Calculated properties

| Formula | Symmetry | Case | Functional | Mean atomic volume [Å^3/atom] | experiment |
|---|---|---|---|---|---|
| CaZnSi | P63/mmc | - | r2SCAN | 21.0 | - |
| ordered Mg0.5Zn0.5Al2As2Te | No. 31 | - | r2SCAN | 25.4 | - |
| TlMoYB3 | No. 164 | - | r2SCAN | 13.5 | - |
| PtRhNaSi | No. 63 | - | r2SCAN | 17.6 | - |
| enargite-type copper thiophosphate | - | - | HSE06 | 17.6 | volume = 17.52 Å³/atom (diffraction) |
| Co5Mg2SiB2 | No. 127 | - | r2SCAN | 10.2 | - |
| NbLaC2 | No. 62 | - | r2SCAN | 15.8 | - |
| WOS | No. 160 | - | r2SCAN+D4 | 14.4 | - |
| niobium sesquioxide | No. 123 | - | r2SCAN | 14.0 | - |
| HgMgAgTlS4 | No. 82 | - | r2SCAN | 24.9 | - |
| WScC2 | No. 141 | - | r2SCAN | 11.0 | - |
| Pd6Ba9O2 | No. 148 | - | r2SCAN | 30.9 | - |
| Cs2AgBiBr6 | Fm-3m | - | HSEsol | 35.1 | - |
| Bi3Se2S2 | No. 166 | nonmagnetic calculation | r2SCAN+rVV10 | 27.7 | - |
| AlP2O6NH3F | No. 143 | - | r2SCAN | 10.0 | - |
| Nb5Si2S4 | No. 140 | - | r2SCAN | 21.8 | - |
| Zr2Sc14Mg7Te28Se4 | No. 8 | nonmagnetic calculation | r2SCAN+rVV10 | 30.6 | - |
| ordered GaSe0.5S0.5 | No. 186 | - | HSEsol | 23.7 | - |
| copper(I) vanadate | No. 121 | - | r2SCAN+U | 11.5 | - |
| Al3YSe6 | No. 163 | - | r2SCAN | 36.5 | - |
| Hf9Mg2LiN12 | No. 164 | - | r2SCAN | 11.2 | - |
| beta-titanium tribromide | - | - | r2SCAN+rVV10 | 28.2 | TiBr3 (R-3): volume = 28.21 Å³/atom (diffraction) |
| MnW5C6 | No. 189 | - | r2SCAN | 10.1 | - |
| CdCl2·H2O | No. 12 | - | HSE06+D3 | 17.0 | - |